Calculated properties

crystal; symmetry; system; functional; remark; result; observed
La1 Lu1 O3; P3m1, No. 156; -; PBEsol; -; enthalpy of formation -3.5 eV atom⁻¹; -
Al3 B2 Ga1 P6; P3m1, No. 156; -; HSE06; -; calculated lowest direct band-gap energy E_dir 1.649 eV; -
Ni1 O1; P42/mmc, No. 131; -; r²SCAN; -; bulk modulus 215 GPa; Ni1 O1 (Fm-3m): bulk modulus = 185 GPa (from the lattice parameter under pressure)
Se2 Sn1 Te2 V1; P3m1, No. 156; -; LAK; doubtful: it includes the strain energy of another functional's geometry; enthalpy of formation -0.1 eV atom⁻¹; -
Cs2K2BeAs2; R-3m; -; PBEsol; -; mean atomic volume 38 Å³/atom; -
Cl1 Cu1 F5 Li1 Sr1; P1, No. 1; -; r²SCAN; doubtful; harmonic average of the effective mass of holes over crystal directions 6.347 m0; -
Cu2 Ge1 Mg1 Se4; I-42m, No. 121; on the lattice of Cu2CdGeSe4; r²SCAN; -; "avg. NN distance rNN 2.443 angstrom; average distance from the Mg site to its 4 nearest neighbors 2.613 angstrom"; -
LiCu3; Pm-3m; +3.6% shear strain between [110] and [001]; r²SCAN; -; minimum optical phonon frequency ω_min at the Γ point (imaginary modes negative) 169.2 cm-1; -